{"formula": "ordered Mg2Sn0.5Ge0.5", "sg": "No. 166", "xc": "r2SCAN meta-GGA", "principal component of the electric field gradient at the tin site [×10²¹ V/m²]": 3.58, "ηQ(Sn)": 0.00, "principal component of the electric field gradient at the germanium site [×10²¹ V/m²]": -2.54, "ηQ(Ge)": 0.00, "absolute value of the nuclear quadrupole coupling constant of germanium [MHz]": 12.0, "Ge NQR frequency ν_NQR (highest line) [MHz]": 2.01}
{"formula": "skutterudite EuPt4Ge12", "xc": "r2SCAN meta-GGA", "Pt–Ge nearest-neighbor distance [Å]": 2.50, "Eu–Ge nearest-neighbor distance [Å]": 3.33}
{"formula": "Li3CrF6", "sg": "No. 33", "xc": "r2SCAN+U shifted to the HSE06 gap", "threshold energy for direct absorption of 1 per micrometer [eV]": 6.27, "computed absorption edge offset above Eg [eV]": 0.22, "threshold energy for direct absorption of 10 per micrometer [eV]": 8.48, "direct absorption coefficient at 589 nm [per μm]": 0.00, "ideal PCE at 0.5 μm absorber thickness (direct transitions only) [%]": 0.0}
{"formula": "Sr2CrN3", "sg": "Cmcm", "xc": "r2SCAN meta-GGA", "bulk elastic modulus [GPa]": 98}
{"formula": "Sr3PdIn3Sn2", "sg": "No. 189", "xc": "r2SCAN meta-GGA", "bulk elastic modulus [GPa]": 45}
{"formula": "NaAg2YBr6", "sg": "No. 146", "xc": "r2SCAN+rVV10 shifted to the HSE06 gap", "threshold energy for direct absorption of 1 per micrometer [eV]": 4.29, "computed absorption edge offset above Eg [eV]": 0.66, "threshold energy for direct absorption of 10 per micrometer [eV]": 4.48, "direct absorption coefficient at 589 nm [per μm]": 0.00, "ideal PCE at 0.5 μm absorber thickness (direct transitions only) [%]": 0.0}
{"formula": "La2Fe2Ga", "sg": "No. 71", "xc": "r2SCAN meta-GGA", "principal component of the electric field gradient at the gallium site [×10²¹ V/m²]": 5.74, "ηQ(Ga)": 0.20, "absolute value of the nuclear quadrupole coupling constant of gallium [MHz]": 23.7, "Ga NQR frequency ν_NQR (highest line) [MHz]": 12.0}
{"formula": "Rb3Na2IrO6", "sg": "No. 12", "xc": "r2SCAN meta-GGA", "magnetic moment at the Ir site [μB]": 0.79}
{"formula": "Ag2PtBr6", "sg": "No. 148", "xc": "r2SCAN+rVV10", "Pt–Br nearest-neighbor distance [Å]": 2.49, "Ag–Br nearest-neighbor distance [Å]": 2.75}
{"formula": "Ni4AuZn5", "sg": "P4/mmm", "xc": "r2SCAN meta-GGA", "volume [Å³/atom]": 12.4}
{"formula": "WN", "sg": "Cm", "xc": "r2SCAN meta-GGA", "bulk elastic modulus [GPa]": 361, "experimental value": "WN (P-6m2): bulk modulus = 383 GPa"}
{"formula": "ZnAt2", "sg": "No. 137", "xc": "r2SCAN + spin-orbit coupling", "valence-band spin splitting [meV]": 0.00, "linear-in-k valence-band spin-splitting parameter [eV Å]": 0.00, "energy separation of the spin-split conduction bands [meV]": 0.00, "linear spin-splitting coefficient of the conduction band [eV Å]": 0.00}
{"formula": "K4Nb2O7", "sg": "C2/m", "xc": "r2SCAN meta-GGA", "CBM effective mass [m0]": 0.65}
{"formula": "Sr6RhPd", "sg": "C2/m", "xc": "r2SCAN+rVV10", "density of states at the Fermi level [per eV per atom]": 0.56}
{"formula": "Zr5CS5", "sg": "C2/m", "xc": "r2SCAN meta-GGA", "density of states at the Fermi level [per eV per atom]": 0.28}
{"formula": "RbK2ScV2O8", "sg": "No. 164", "xc": "r2SCAN meta-GGA", "volume [Å³/atom]": 15.5}